At the DFT (PBE) level, Hf4Zr2NbN7 (C2/m) ([001] axis strained uniaxially by +3%) shows an average volume per atom of 11.8 Å³/atom.
At the DFT (PBEsol) level, ScTiAl2O6 (P-3m1) shows an average volume per atom of 10.1 Å³/atom.
At the PET-OMat-S (machine-learned potential) level, ordered ZnS0.5Se0.5 (P-4m2) (under biaxial strain of -0.75% in the (110) plane) shows an average volume per atom of 21.7 Å³/atom.
At the DFT (PBE) level, ordered NiGe0.5Si0.5 (P2_1/c) shows an average volume per atom of 13.0 Å³/atom.
According to PBE+U, Rb2NaCo3F12 (C2/m) has an average volume per atom of 15.8 Å³/atom.
At the AM05 level, delafossite copper scandium oxide (R-3m) shows an average volume per atom of 12.7 Å³/atom. In experiments on it, the volume is 12.75 Å³/atom (diffraction).
At the PBE+D3(BJ) level, ordered HfS0.4Se1.6 (P-3m1) (under biaxial strain of +1.5% in the (0001) plane) shows an average volume per atom of 24.3 Å³/atom.
At the SevenNet-0 (machine-learned potential) level, HfSnSi2O8 (P3) shows an average volume per atom of 20.3 Å³/atom.
At the rev-vdW-DF2 level, ordered MoS0.25Se1.75 (P3m1) shows an average volume per atom of 20.1 Å³/atom.
At the GFN1-xTB (tight binding) level, Ti3CN2 (P21/m) (-3% biaxial strain in the (001) plane) shows an average volume per atom of 9.1 Å³/atom.
According to rev-vdW-DF2, NbWSe4 (Cm) has an average volume per atom of 21.0 Å³/atom.
According to PBE+U, Na6Li2Fe5O10 (Cm) has an average volume per atom of 14.0 Å³/atom.
According to GFN1-xTB (tight binding), Nb2W2S7Se (P3m1) has an average volume per atom of 16.8 Å³/atom.
At the WC level, 4H-germanium shows an average volume per atom of 22.8 Å³/atom. When Ge (Fd-3m) is measured, the volume is 22.63 Å³/atom (diffraction).
At the DFT (PBEsol) level, Co4NiSi10 (I4/m) (under biaxial strain of -2.25% in the (001) plane) shows an average volume per atom of 12.3 Å³/atom.
According to rigid-ion Morse (force field), TiSi2O6 (C222) (under biaxial strain of -0.75% in the (100) plane) has an average volume per atom of 15.4 Å³/atom.